Relaxed structures from a DFT study of Pt on Ge's site in GeSe (Pnma)

They can include metastable forms and reference structures, such as a clean host or a free molecule. Learned potentials proposed many of the starting structures, and made any amorphous part.

A periodic cell (Ge23PtSe24, charge +2), relaxed in r2SCAN+rVV10 with forces of up to 0.11 eV/Å left:
48
Lattice="0 -3.7969 -9.0978 0 -11.3908 0 -10.9665 0 -4.5489" pbc="T T T"
Ge -9.832 -10.388 -13.013
Ge -9.845 -6.583 -12.997
Pt -10.506 -14.176 -12.748
Se -9.402 -8.49 -11.373
Se -9.539 -12.272 -11.309
Se -9.533 -4.699 -11.343
Ge -6.948 -12.321 -11.052
Ge -6.931 -4.555 -11.074
Ge -6.846 -8.447 -11.021
Se -7.023 -6.498 -9.361
Se -6.988 -10.394 -9.335
Se -7.076 -2.767 -9.28
Se -3.478 -12.451 -9.008
Se -3.639 -8.595 -9.043
Se -3.414 -4.784 -9.041
Ge -9.427 -10.421 -8.82
Ge -9.476 -6.554 -8.798
Ge -9.527 -2.854 -8.728
Ge -4.073 -10.524 -7.412
Ge -4.085 -6.676 -7.426
Ge -4.018 -2.951 -7.446
Se -9.299 -8.501 -7.159
Se -9.346 -12.309 -7.104
Se -9.239 -4.724 -7.037
Se -1.661 -10.456 -6.681
Se -1.673 -6.695 -6.674
Se -1.593 -2.877 -6.645
Ge -6.864 -4.678 -6.224
Ge -7.09 -12.122 -6.085
Ge -7.055 -8.626 -6.074
Ge -1.285 -12.292 -4.971
Ge -1.349 -8.574 -4.979
Ge -1.23 -4.873 -4.946
Se -7.392 -6.58 -4.582
Se -7.421 -2.761 -4.58
Se -3.769 -12.459 -4.5
Se -8.102 -10.358 -4.518
Se -3.814 -8.616 -4.426
Se -3.692 -4.823 -4.351
Ge -4.084 -10.566 -2.793
Ge -4.02 -6.765 -2.678
Ge -3.979 -2.897 -2.708
Se -1.548 -10.506 -2.349
Se -1.45 -2.847 -2.171
Se -1.485 -6.732 -2.061
Ge -1.071 -8.823 -0.586
Ge -0.946 -0.832 -0.605
Ge -1.159 -4.746 -0.482

A periodic cell (Ge23PtSe24), relaxed in r2SCAN+rVV10 with forces of up to 0.18 eV/Å left:
48
Lattice="0 -3.7969 -9.0978 0 -11.3908 0 -10.9665 0 -4.5489" pbc="T T T"
Ge -9.678 -10.495 -12.95
Se -9.562 -4.692 -11.459
Se -9.346 -12.331 -11.343
Se -9.253 -8.545 -11.329
Ge -6.755 -8.434 -10.86
Ge -7.008 -4.562 -10.949
Ge -6.933 -12.265 -10.848
Ge -1.31 -12.297 -9.561
Ge -1.27 -8.565 -9.536
Se -7.064 -6.474 -9.236
Se -7.015 -10.322 -9.138
Se -7.217 -2.789 -9.138
Se -3.802 -12.356 -9.007
Se -3.779 -8.534 -9.016
Se -3.545 -4.741 -8.992
Ge -9.516 -10.335 -8.922
Ge -9.538 -6.578 -8.705
Ge -9.696 -2.879 -8.569
Ge -4.195 -10.453 -7.36
Ge -4.071 -6.649 -7.343
Ge -4.091 -2.867 -7.318
Se -9.156 -12.199 -7.08
Se -9.376 -8.487 -7.058
Se -9.316 -4.756 -6.902
Se -1.717 -10.417 -6.693
Se -1.632 -6.648 -6.709
Se -1.643 -2.789 -6.731
Ge -7.015 -8.621 -6.262
Ge -6.669 -12.331 -6.23
Ge -6.869 -4.777 -6.247
Ge -1.24 -4.704 -5.085
Ge -1.334 -12.308 -5.044
Ge -1.414 -8.539 -4.982
Pt -9.84 -0.304 -4.765
Se -7.594 -10.569 -4.656
Se -7.248 -6.684 -4.578
Se -7.175 -2.854 -4.583
Se -3.84 -12.361 -4.478
Se -3.904 -8.541 -4.472
Se -3.731 -4.732 -4.435
Ge -9.652 -2.868 -4.008
Ge -4.217 -10.472 -2.791
Ge -4.183 -6.633 -2.775
Ge -4.078 -2.858 -2.761
Se -1.701 -10.361 -2.249
Se -1.698 -6.629 -2.151
Se -1.536 -2.812 -2.15
Ge -1.196 -0.827 -0.717

A periodic cell (Ge23PtSe24, charge -2), relaxed in r2SCAN+rVV10:
48
Lattice="0 -3.7969 -9.0978 0 -11.3908 0 -10.9665 0 -4.5489" pbc="T T T"
Ge -9.802 -10.384 -12.961
Ge -9.779 -6.639 -12.931
Pt -10.607 -14.296 -12.696
Se -9.386 -12.192 -11.253
Se -9.233 -8.506 -11.301
Se -9.349 -4.826 -11.235
Ge -6.853 -4.662 -10.954
Ge -6.901 -12.256 -10.938
Ge -6.681 -8.474 -10.829
Se -6.995 -10.385 -9.157
Se -6.975 -6.563 -9.157
Se -7.097 -2.779 -9.238
Se -3.38 -12.408 -9.125
Se -3.705 -8.592 -9.07
Se -3.344 -4.8 -9.039
Ge -9.525 -10.373 -8.877
Ge -9.505 -6.56 -8.891
Ge -9.579 -2.836 -8.796
Ge -4.003 -10.584 -7.469
Ge -3.989 -2.893 -7.532
Ge -3.982 -6.642 -7.4
Se -9.393 -12.307 -7.148
Se -9.38 -8.452 -7.104
Se -9.36 -4.711 -7.083
Se -1.599 -10.439 -6.688
Se -1.605 -6.735 -6.597
Se -1.599 -2.889 -6.604
Ge -6.956 -4.697 -6.333
Ge -7.131 -12.103 -6.118
Ge -7.139 -8.659 -6.125
Ge -1.315 -12.306 -4.981
Ge -1.449 -8.601 -4.895
Ge -1.415 -4.925 -4.681
Se -3.95 -4.765 -4.675
Se -7.372 -2.784 -4.659
Se -7.361 -6.586 -4.648
Se -3.825 -12.368 -4.528
Se -8.166 -10.428 -4.515
Se -3.957 -8.668 -4.478
Ge -4.229 -6.673 -2.909
Ge -4.106 -2.921 -2.89
Ge -3.995 -10.539 -2.69
Se -1.776 -6.669 -2.438
Se -1.656 -2.924 -2.43
Se -1.477 -10.455 -2.308
Ge -1.308 -4.803 -0.803
Ge -0.739 -8.784 -0.45
Ge -0.69 -0.788 -0.544

A periodic cell (Ge23PtSe24, charge -3, atomic moments summing to 0.7 μB), relaxed in r2SCAN+rVV10:
48
Lattice="0 -3.7969 -9.0978 0 -11.3908 0 -10.9665 0 -4.5489" pbc="T T T"
Ge -9.787 -10.385 -12.964
Ge -9.763 -6.632 -12.944
Pt -10.644 -14.299 -12.707
Se -9.393 -12.219 -11.286
Se -9.213 -8.503 -11.303
Se -9.339 -4.8 -11.272
Ge -6.91 -12.256 -10.955
Ge -6.854 -4.649 -10.993
Ge -6.666 -8.474 -10.791
Se -7.097 -2.784 -9.259
Se -3.395 -12.431 -9.084
Se -6.994 -10.398 -9.138
Se -3.748 -8.61 -9.065
Se -6.962 -6.546 -9.149
Se -3.352 -4.775 -9.012
Ge -9.522 -10.378 -8.855
Ge -9.491 -6.565 -8.877
Ge -9.578 -2.812 -8.773
Ge -4.013 -2.895 -7.471
Ge -4.001 -10.6 -7.446
Ge -3.983 -6.639 -7.396
Se -9.361 -12.3 -7.122
Se -9.337 -8.456 -7.1
Se -9.365 -4.699 -7.067
Se -1.604 -10.466 -6.658
Se -1.618 -6.726 -6.6
Se -1.643 -2.897 -6.516
Ge -6.952 -4.687 -6.322
Ge -7.027 -8.616 -6.19
Ge -7.032 -12.109 -6.149
Ge -1.377 -12.336 -4.915
Ge -1.461 -8.594 -4.899
Se -4.027 -4.806 -4.686
Se -7.342 -2.771 -4.65
Se -7.97 -10.395 -4.57
Se -7.343 -6.588 -4.648
Ge -1.484 -4.877 -4.624
Se -3.887 -12.354 -4.514
Se -3.975 -8.672 -4.491
Ge -4.285 -6.689 -2.915
Ge -4.193 -2.944 -2.916
Ge -4.037 -10.528 -2.681
Se -1.751 -2.954 -2.459
Se -1.839 -6.685 -2.433
Se -1.522 -10.452 -2.322
Ge -1.369 -4.816 -0.817
Ge -0.727 -8.822 -0.455
Ge -0.683 -0.748 -0.531

A periodic cell (Ge23PtSe24, charge -1, atomic moments summing to 0.7 μB), relaxed in r2SCAN+rVV10:
48
Lattice="0 -3.7969 -9.0978 0 -11.3908 0 -10.9665 0 -4.5489" pbc="T T T"
Ge -9.839 -10.409 -12.999
Ge -9.829 -6.627 -12.958
Pt -10.54 -14.26 -12.701
Se -9.319 -8.527 -11.369
Se -9.445 -12.214 -11.274
Se -9.387 -4.844 -11.238
Ge -6.931 -12.289 -10.981
Ge -6.877 -4.684 -10.972
Ge -6.753 -8.492 -10.895
Se -7.092 -2.793 -9.259
Se -7.044 -10.406 -9.218
Se -7.006 -6.603 -9.194
Se -3.332 -12.374 -9.125
Se -3.652 -8.578 -9.048
Se -3.308 -4.773 -9.041
Ge -9.522 -6.584 -8.875
Ge -9.56 -10.399 -8.832
Ge -9.573 -2.859 -8.806
Ge -4.009 -10.568 -7.468
Ge -3.931 -2.859 -7.549
Ge -3.977 -6.626 -7.406
Se -9.386 -12.335 -7.131
Se -9.375 -8.484 -7.089
Se -9.347 -4.733 -7.099
Se -1.631 -10.419 -6.647
Se -1.618 -6.715 -6.572
Se -1.569 -2.87 -6.618
Ge -6.951 -4.707 -6.328
Ge -7.126 -12.135 -6.113
Ge -7.126 -8.667 -6.112
Ge -1.309 -12.293 -4.965
Ge -1.449 -8.586 -4.866
Ge -1.386 -4.918 -4.695
Se -7.409 -2.806 -4.653
Se -7.393 -6.594 -4.647
Se -3.911 -4.746 -4.619
Se -3.813 -12.385 -4.508
Se -8.125 -10.437 -4.494
Se -3.953 -8.643 -4.457
Ge -4.203 -6.665 -2.866
Ge -4.076 -2.91 -2.833
Ge -4.024 -10.54 -2.702
Se -1.732 -6.648 -2.403
Se -1.601 -2.875 -2.363
Se -1.5 -10.443 -2.334
Ge -1.249 -4.78 -0.772
Ge -0.712 -0.748 -0.57
Ge -0.72 -8.78 -0.502

A periodic cell (Ge23PtSe24, charge +1, atomic moments summing to 0.8 μB), relaxed in r2SCAN+rVV10 with forces of up to 0.15 eV/Å left:
48
Lattice="0 -3.7969 -9.0978 0 -11.3908 0 -10.9665 0 -4.5489" pbc="T T T"
Ge -9.768 -10.425 -13.041
Ge -9.757 -6.599 -13.023
Pt -10.471 -14.213 -12.738
Se -9.363 -8.519 -11.42
Se -9.498 -12.272 -11.327
Se -9.466 -4.774 -11.325
Ge -6.949 -12.321 -10.995
Ge -6.907 -4.614 -11.009
Ge -6.819 -8.488 -10.942
Se -7.091 -10.415 -9.271
Se -7.058 -6.552 -9.283
Se -7.101 -2.786 -9.253
Se -3.437 -12.423 -9.05
Se -3.414 -4.773 -9.053
Se -3.679 -8.588 -9.046
Ge -9.564 -10.403 -8.757
Ge -9.531 -6.565 -8.769
Ge -9.561 -2.869 -8.72
Ge -3.989 -2.913 -7.488
Ge -4.073 -10.54 -7.434
Ge -4.082 -6.658 -7.424
Se -9.36 -12.336 -7.079
Se -9.338 -8.49 -7.072
Se -9.259 -4.728 -7.015
Se -1.667 -10.426 -6.672
Se -1.667 -6.697 -6.674
Se -1.566 -2.859 -6.672
Ge -6.858 -4.686 -6.254
Ge -7.088 -12.121 -6.097
Ge -7.069 -8.646 -6.079
Ge -1.273 -12.27 -4.984
Ge -1.25 -4.872 -4.952
Ge -1.389 -8.56 -4.949
Se -7.321 -6.587 -4.591
Se -7.328 -2.771 -4.595
Se -3.762 -12.427 -4.503
Se -8.074 -10.398 -4.497
Se -3.864 -8.601 -4.438
Se -3.718 -4.781 -4.416
Ge -4.087 -10.542 -2.783
Ge -4.075 -6.719 -2.727
Ge -3.992 -2.876 -2.734
Se -1.559 -10.466 -2.357
Se -1.469 -2.831 -2.184
Se -1.558 -6.696 -2.149
Ge -0.965 -8.776 -0.598
Ge -0.901 -0.806 -0.633
Ge -1.191 -4.761 -0.524

A periodic cell (Ge23PtSe24), relaxed in r2SCAN+rVV10 with forces of up to 0.22 eV/Å left:
48
Lattice="0 -3.7969 -9.0978 0 -11.3908 0 -10.9665 0 -4.5489" pbc="T T T"
Ge -9.626 -6.602 -12.885
Se -9.506 -12.321 -11.411
Se -9.146 -8.522 -11.313
Se -9.244 -4.772 -11.21
Ge -6.956 -12.41 -10.986
Ge -6.676 -8.531 -10.746
Ge -6.772 -4.761 -10.738
Ge -1.204 -4.804 -9.558
Ge -1.228 -8.578 -9.541
Se -7.063 -10.534 -9.2
Se -7.077 -2.781 -9.148
Se -3.719 -8.64 -8.986
Se -6.946 -6.665 -8.984
Se -3.697 -4.838 -8.979
Se -3.553 -12.452 -8.925
Ge -9.48 -6.429 -8.945
Ge -9.547 -10.506 -8.718
Ge -9.569 -2.836 -8.66
Ge -4.033 -10.535 -7.299
Ge -4.064 -6.747 -7.311
Ge -4.051 -2.985 -7.272
Se -9.381 -12.345 -6.968
Se -9.26 -8.638 -7.027
Se -9.276 -4.73 -7.018
Se -1.587 -10.515 -6.689
Se -1.591 -6.722 -6.664
Se -1.608 -2.95 -6.649
Ge -6.777 -8.543 -6.255
Ge -6.85 -4.644 -6.279
Ge -7.022 -12.179 -6.224
Ge -1.31 -12.422 -4.999
Ge -1.295 -8.62 -4.986
Ge -1.297 -4.825 -4.968
Pt -9.847 -9.165 -4.691
Se -7.125 -6.577 -4.642
Se -7.22 -2.739 -4.588
Se -3.82 -12.433 -4.468
Se -7.614 -10.282 -4.542
Se -3.799 -8.64 -4.472
Se -3.767 -4.864 -4.401
Ge -9.584 -6.589 -3.993
Ge -4.169 -10.534 -2.787
Ge -4.09 -6.783 -2.737
Ge -4.112 -2.933 -2.747
Se -1.671 -10.541 -2.205
Se -1.553 -6.727 -2.144
Se -1.617 -2.902 -2.133
Ge -1.205 -8.68 -0.648

A periodic cell (Ge47PtSe48, charge -1, atomic moments summing to 0.7 μB), relaxed in r2SCAN+rVV10:
96
Lattice="-10.9665 0 9.0978 10.9665 0 9.0978 0 11.3908 9.0978" pbc="T T T"
Se -1.584 0.967 2.418
Ge -1.289 2.962 4.072
Se 3.855 0.964 4.488
Ge 1.379 4.76 5.037
Ge 1.38 0.972 5.058
Ge -4.124 0.962 6.286
Se 1.636 2.873 6.765
Se 1.634 6.674 6.773
Se -1.631 0.96 6.879
Se -1.638 4.738 6.879
Ge 4.156 2.891 7.282
Ge -1.337 6.68 8.53
Ge -1.414 2.853 8.593
Se 3.94 0.963 8.984
Se 3.902 4.775 9.012
Se 7.424 2.816 9.096
Se -3.841 6.673 9.125
Se -8.094 0.952 9.187
Se -3.918 2.833 9.166
Ge 1.438 0.961 9.542
Ge 1.399 4.754 9.569
Ge 1.3 8.561 9.77
Pt -10.576 0.957 10.005
Ge 6.877 0.967 10.689
Ge 6.883 4.673 10.746
Ge -4.131 4.778 10.846
Ge -4.059 8.627 10.792
Ge -4.098 0.938 10.894
Se 1.654 2.849 11.26
Se 1.642 6.59 11.333
Se -1.598 0.937 11.392
Se -1.631 4.748 11.413
Se -1.6 8.523 11.445
Se -9.485 2.974 11.512
Se 1.511 10.326 11.554
Ge -6.974 2.857 11.847
Ge 4.148 2.848 11.859
Ge 4.162 6.639 11.908
Ge -6.826 6.674 11.886
Ge 4.015 10.453 11.864
Ge -1.373 2.846 13.108
Ge -1.381 6.601 13.179
Ge -1.294 10.351 13.18
Se 3.851 0.955 13.564
Se 3.864 4.718 13.589
Se -7.088 4.782 13.591
Se 3.905 8.527 13.62
Se -7.116 8.576 13.581
Se -3.819 10.479 13.65
Se -3.864 2.84 13.667
Se 7.148 2.841 13.665
Se 7.092 6.633 13.696
Se -3.894 6.665 13.666
Ge 1.329 0.954 14.042
Ge 1.341 4.811 14.089
Ge 1.392 8.56 14.099
Ge -4.066 0.938 15.402
Ge -4.038 4.734 15.399
Ge 6.83 4.735 15.384
Ge 6.93 8.545 15.434
Ge -4.146 8.566 15.353
Se 1.537 2.875 15.738
Se -1.533 0.949 15.811
Se -1.553 4.791 15.818
Se 1.634 10.44 15.839
Se 1.624 6.632 15.858
Se 9.419 8.52 15.899
Se -1.647 8.573 15.935
Ge 4.104 6.58 16.423
Ge -6.848 6.732 16.442
Ge 4.143 10.433 16.37
Ge 3.871 2.663 16.661
Ge -7.101 10.644 16.656
Ge -0.838 2.649 17.613
Ge -1.329 6.613 17.56
Ge 10.093 10.665 17.625
Ge -1.415 10.44 17.674
Se 3.9 8.537 18.089
Se 3.786 4.707 18.188
Se -3.837 6.613 18.171
Se -7.185 8.603 18.191
Se -3.922 10.448 18.236
Se 7.428 10.488 18.219
Ge 1.399 8.558 18.649
Ge 1.302 4.754 18.822
Ge -4.138 8.49 19.896
Se 1.652 10.457 20.348
Se 1.623 6.711 20.408
Se -1.618 4.778 20.526
Se -1.641 8.529 20.482
Ge 4.142 10.454 20.958
Ge -1.373 6.677 22.238
Ge -1.373 10.415 22.196
Se -3.859 10.422 22.782
Ge 1.328 8.492 23.202
Se 1.528 10.424 24.846

A periodic cell (Ge47PtSe48), relaxed in r2SCAN+rVV10:
96
Lattice="-10.9665 0 9.0978 10.9665 0 9.0978 0 11.3908 9.0978" pbc="T T T"
Se -1.622 0.904 2.334
Ge -1.354 2.835 3.996
Se 3.841 1 4.444
Ge 1.358 0.995 5.02
Ge 1.328 4.796 5.087
Ge -4.148 0.96 6.259
Se -1.653 0.957 6.841
Se 1.604 2.882 6.769
Se -1.636 4.746 6.847
Se 1.609 6.677 6.787
Ge 4.093 2.895 7.299
Ge -1.396 2.851 8.536
Ge -1.358 6.647 8.555
Se 3.873 0.977 8.991
Se 3.873 4.772 9.042
Se -7.554 1.151 9.087
Se -3.914 2.84 9.131
Se -3.865 6.657 9.098
Se 7.352 2.808 9.175
Ge 1.381 0.964 9.572
Ge 1.373 4.762 9.619
Ge 1.276 8.622 9.787
Ge 6.894 4.731 10.817
Ge -4.183 4.774 10.809
Ge -4.158 8.541 10.802
Ge -4.147 0.949 10.86
Ge 6.881 0.923 10.858
Se 1.613 2.839 11.291
Se -9.565 2.915 11.329
Se -1.638 0.954 11.362
Se -1.665 4.75 11.37
Se 1.615 6.606 11.374
Se -1.656 8.53 11.41
Se 1.533 10.445 11.456
Ge -7.029 2.859 11.78
Ge 3.982 10.462 11.831
Ge 4.109 2.853 11.869
Ge 4.125 6.628 11.917
Ge -6.848 6.684 11.912
Ge -1.367 2.853 13.063
Ge -1.346 6.631 13.077
Ge -1.361 10.418 13.133
Se 3.867 0.916 13.535
Se -3.866 2.862 13.647
Se -7.159 4.748 13.55
Se 3.803 4.714 13.607
Se 3.91 8.544 13.592
Se -7.089 8.577 13.629
Se 7.094 2.861 13.658
Se -3.836 6.611 13.736
Se 7.126 6.652 13.653
Se -3.87 10.418 13.695
Ge 1.363 0.842 14.039
Ge 1.396 8.647 13.982
Ge 1.277 4.841 14.153
Ge -4.18 0.956 15.323
Ge -4.075 4.699 15.41
Ge 6.836 4.761 15.354
Ge -4.139 8.525 15.419
Ge 6.842 8.553 15.356
Se 1.801 2.737 15.703
Se 1.601 6.68 15.818
Se 1.606 10.476 15.783
Se -1.646 0.901 15.885
Se 9.341 8.549 15.949
Se -1.517 4.704 15.977
Se -1.638 8.542 15.969
Ge 4.09 6.685 16.36
Ge 4.096 10.472 16.361
Ge -6.869 6.721 16.477
Ge -7.007 10.582 16.538
Ge 4.361 2.875 16.555
Ge -1.205 2.741 17.479
Ge -1.331 6.669 17.693
Ge 9.638 10.419 17.666
Ge -1.408 10.453 17.655
Pt 1.166 2.29 18.027
Se 3.907 4.835 18.136
Se 3.843 8.582 18.065
Se -3.851 6.627 18.202
Se -7.19 8.614 18.186
Se 7.126 10.444 18.224
Se -3.924 10.468 18.219
Ge 1.395 4.835 18.686
Ge 1.358 8.574 18.698
Ge -4.179 8.538 19.894
Se 1.65 10.467 20.376
Se -1.6 4.753 20.478
Se 1.641 6.763 20.452
Se -1.657 8.548 20.45
Ge 4.157 10.417 20.96
Ge -1.353 10.44 22.145
Ge -1.331 6.663 22.166
Se -3.851 10.449 22.741
Ge 1.367 8.528 23.238
Se 1.542 10.444 24.928

A periodic cell (Ge47PtSe48, charge -2), relaxed in r2SCAN+rVV10:
96
Lattice="-10.9665 0 9.0978 10.9665 0 9.0978 0 11.3908 9.0978" pbc="T T T"
Se -1.65 0.946 2.385
Ge -1.321 2.922 4.041
Se 3.851 0.946 4.508
Ge 1.375 0.949 5.049
Ge 1.382 4.74 5.003
Ge -4.136 0.936 6.279
Se 1.644 2.863 6.738
Se 1.622 6.672 6.772
Se -1.644 0.938 6.896
Se -1.673 4.681 6.866
Ge 4.156 2.879 7.278
Ge -1.359 6.67 8.458
Ge -1.429 2.832 8.596
Se 3.913 0.948 8.976
Se 7.366 2.805 9.041
Se 3.883 4.762 9.001
Se -3.858 6.653 9.102
Se -8.132 0.94 9.199
Se -3.929 2.822 9.178
Ge 1.41 0.943 9.536
Ge 1.382 4.744 9.569
Ge 1.291 8.545 9.782
Pt -10.646 0.945 9.991
Ge 6.777 0.945 10.609
Ge 6.872 4.635 10.723
Ge -4.09 8.629 10.736
Ge -4.14 4.779 10.842
Ge -4.116 0.928 10.916
Se 1.636 2.827 11.248
Se 1.638 6.561 11.337
Se -1.62 0.925 11.415
Se -1.648 4.751 11.42
Se -1.628 8.53 11.402
Se -9.446 2.983 11.577
Se 1.521 10.3 11.582
Ge 4.129 2.822 11.859
Ge -6.962 2.861 11.885
Ge 4.155 6.604 11.912
Ge -6.821 6.675 11.9
Ge 4.007 10.422 11.891
Ge -1.389 2.85 13.118
Ge -1.319 10.355 13.127
Ge -1.403 6.618 13.175
Se 3.833 0.937 13.556
Se 3.841 4.687 13.586
Se -7.075 4.8 13.626
Se 7.045 6.566 13.643
Se -3.92 6.7 13.632
Se 3.895 8.48 13.633
Se -7.135 8.583 13.581
Se -3.847 10.469 13.646
Se -3.871 2.833 13.676
Se 7.118 2.799 13.651
Ge 1.304 0.937 14.059
Ge 1.317 4.789 14.095
Ge 1.382 8.544 14.09
Ge -4.166 8.572 15.348
Ge -4.033 0.929 15.431
Ge 6.802 4.69 15.355
Ge -4.057 4.768 15.37
Ge 6.905 8.485 15.384
Se 1.534 2.861 15.738
Se -1.591 4.834 15.747
Se -1.514 0.928 15.824
Se 9.366 8.424 15.783
Se 1.636 10.421 15.833
Se 1.615 6.607 15.859
Se -1.666 8.584 15.942
Ge 4.088 6.545 16.435
Ge -6.87 6.733 16.447
Ge 4.146 10.407 16.372
Ge 3.865 2.635 16.683
Ge -7.103 10.636 16.682
Ge -1.346 6.592 17.521
Ge -0.818 2.635 17.643
Ge -1.432 10.427 17.686
Ge 10.142 10.628 17.661
Se 3.878 8.514 18.087
Se 7.361 10.469 18.148
Se 3.778 4.678 18.203
Se -3.848 6.602 18.182
Se -7.187 8.596 18.211
Se -3.93 10.435 18.264
Ge 1.379 8.537 18.657
Ge 1.292 4.733 18.868
Ge -4.144 8.472 19.917
Se 1.637 10.447 20.341
Se 1.631 6.72 20.426
Se -1.632 4.738 20.501
Se -1.652 8.499 20.508
Ge 4.131 10.447 20.953
Ge -1.39 10.392 22.213
Ge -1.405 6.637 22.265
Se -3.87 10.416 22.785
Ge 1.308 8.482 23.204
Se 1.533 10.409 24.842

A periodic cell (Ge47PtSe48, charge -3, atomic moments summing to 0.6 μB), relaxed in r2SCAN+rVV10:
96
Lattice="-10.9665 0 9.0978 10.9665 0 9.0978 0 11.3908 9.0978" pbc="T T T"
Pt 0.059 0.941 1.028
Se -1.839 0.943 2.598
Ge -1.386 2.913 4.146
Se 3.869 0.947 4.431
Ge 1.39 0.938 4.981
Ge 1.387 4.752 4.983
Ge -4.141 0.943 6.36
Se 1.653 2.848 6.696
Se 1.659 6.657 6.745
Se -1.625 0.944 6.9
Se -1.636 4.722 6.868
Ge 4.152 2.864 7.251
Ge -1.31 6.724 8.435
Ge -1.35 2.857 8.584
Se 3.891 0.944 8.952
Se 3.901 4.734 8.991
Se -7.157 0.945 9.072
Se 7.365 2.774 9.082
Se -3.839 2.869 9.142
Se -3.805 6.712 9.114
Ge 1.389 0.943 9.573
Ge 1.397 4.742 9.571
Ge 1.352 8.583 9.665
Ge 6.675 0.944 10.644
Ge -4.17 0.94 10.818
Ge 6.921 4.626 10.777
Ge -4.081 4.814 10.826
Ge -4.05 8.654 10.772
Se 1.661 2.834 11.262
Se 1.652 6.601 11.29
Se -1.634 0.947 11.403
Se -9.424 2.876 11.384
Se -1.599 4.773 11.416
Se 1.543 10.405 11.383
Se -1.609 8.579 11.452
Ge -6.948 2.837 11.785
Ge 4.018 10.453 11.78
Ge 4.168 2.834 11.857
Ge 4.153 6.62 11.867
Ge -6.825 6.652 11.859
Ge -1.354 2.851 13.115
Ge -1.378 6.631 13.188
Ge -1.394 10.371 13.255
Se 3.895 0.948 13.557
Se -3.845 2.848 13.646
Se 3.879 4.711 13.561
Se -7.081 4.76 13.556
Se 7.07 6.584 13.614
Se -3.901 6.699 13.605
Se 3.897 8.522 13.55
Se -7.094 8.554 13.557
Se 7.079 2.843 13.761
Se -3.894 10.436 13.752
Ge 1.399 8.514 14.073
Ge 1.384 0.947 14.181
Ge 1.376 4.697 14.175
Ge -4.032 4.775 15.338
Ge 6.93 8.51 15.34
Ge -3.992 0.945 15.4
Ge 6.806 4.765 15.408
Ge -4.171 8.511 15.399
Se -1.579 4.836 15.742
Se 9.387 8.439 15.732
Se -1.493 0.947 15.801
Se 1.662 6.623 15.844
Se 1.652 10.423 15.789
Se 1.725 2.828 15.864
Se -1.646 8.552 15.966
Ge 4.15 6.593 16.433
Ge -6.82 6.689 16.432
Ge 4.148 10.414 16.357
Ge 4.244 2.764 16.546
Ge -6.728 10.515 16.548
Ge -1.317 6.555 17.535
Ge -0.903 2.586 17.743
Ge -1.353 10.42 17.679
Ge 10.067 10.698 17.734
Se 3.895 8.542 18.094
Se 3.881 4.721 18.172
Se -3.805 6.578 18.221
Se -7.087 8.556 18.179
Se -3.841 10.403 18.243
Se 7.365 10.507 18.181
Ge 1.388 8.539 18.671
Ge 1.354 4.695 18.762
Ge -4.081 8.468 19.94
Se 1.642 6.682 20.392
Se 1.658 10.446 20.363
Se -1.602 4.701 20.543
Se -1.595 8.505 20.52
Ge 4.163 10.445 20.959
Ge -1.356 10.435 22.215
Ge -1.373 6.652 22.294
Se -3.847 10.438 22.745
Ge 1.371 8.586 23.273
Se 1.717 10.457 24.96

A periodic cell (Ge23PtSe24), relaxed in r2SCAN+rVV10 with forces of up to 0.16 eV/Å left:
48
Lattice="0 -3.7969 -9.0978 0 -11.3908 0 -10.9665 0 -4.5489" pbc="T T T"
Pt -9.884 -14.222 -12.291
Se -9.388 -11.994 -11.479
Se -9.259 -8.537 -11.543
Se -9.421 -5.066 -11.419
Ge -6.913 -12.235 -10.915
Ge -6.904 -4.74 -10.922
Ge -6.778 -8.509 -10.846
Ge -1.333 -8.565 -9.635
Se -7.228 -2.788 -9.284
Se -7.149 -10.387 -9.16
Se -3.736 -12.395 -9.054
Se -3.804 -8.576 -9.059
Se -7.073 -6.636 -9.146
Se -3.658 -4.772 -9.036
Ge -9.638 -10.388 -8.592
Ge -9.55 -6.67 -8.635
Ge -9.657 -2.845 -8.643
Ge -4.151 -10.499 -7.367
Ge -4.142 -6.674 -7.387
Ge -3.859 -2.891 -7.394
Se -9.24 -4.741 -6.994
Se -9.36 -12.323 -6.945
Se -9.344 -8.527 -6.852
Se -1.668 -10.418 -6.767
Se -1.683 -6.689 -6.739
Se -1.268 -2.851 -6.744
Ge -6.759 -4.683 -6.435
Ge -7.003 -12.159 -6.109
Ge -6.953 -8.677 -6.084
Ge -1.188 -12.248 -5.072
Ge -1.369 -8.559 -5.049
Ge -1.204 -4.845 -5.038
Se -7.073 -6.552 -4.699
Se -7.144 -2.845 -4.685
Se -3.691 -12.382 -4.553
Se -3.717 -4.741 -4.56
Se -3.848 -8.603 -4.487
Se -7.668 -10.439 -4.31
Ge -9.563 -6.525 -4.198
Ge -9.621 -2.935 -4.138
Ge -4.181 -6.649 -2.888
Ge -4.073 -2.876 -2.869
Ge -4.079 -10.525 -2.795
Se -1.607 -10.436 -2.227
Se -1.705 -6.649 -2.227
Se -1.61 -2.877 -2.238
Ge -1.25 -8.52 -0.556
Ge -1.147 -0.966 -0.586
